DFT results

Q: What does DFT-HSE06 give for monoclinic TiC$_3$O$_8$ in C2?
A: The calculated bandgap energy is 4.22 eV.

Task: estimate the B3LYP result for γ-CuI in F-43m.
Answer: calculated bandgap energy 3.07 eV
In experiments on it, the band gap is 2.95 eV (298 K).

Task: estimate the DFT-PBE result for alpha-cristobalite GeO2 in P41212.
Answer: calculated bandgap energy 3.12 eV
Experimentally, GeO2 (rutile, P42/mnm) has a band gap of 4.68 eV (10 K, optical absorption).

Task: estimate the r²SCAN+rVV10 result for orthorhombic FeSe in Cmme ((001)-plane biaxial strain: +1.5%).
Answer: calculated bandgap energy 0.26 eV

Q: What does DFT-PBEsol give for Hf2Sn2S7Se in Cm?
A: The calculated bandgap energy is 0.20 eV.

Q: What does DFT-PBEsol give for orthorhombic ordered NbTi$_3$Si$_{3.5}$Ge$_{0.5}$ in Pmmm?
A: The calculated bandgap energy is 0.00 eV.

Q: What does GLLB-SC give for tetragonal H$_2$O in P4$_2$nm?
A: The calculated bandgap energy is 9.82 eV.
In experiments on H2O (ice, P63/mmc), the optical gap is 7.4 eV (ultraviolet absorption edge).

Task: estimate the HSE06@PBE result for trigonal Li$_2$CaSiO$_4$ in P3$_1$21 (-1.2% [0001] uniaxial strain).
Answer: calculated bandgap energy 6.69 eV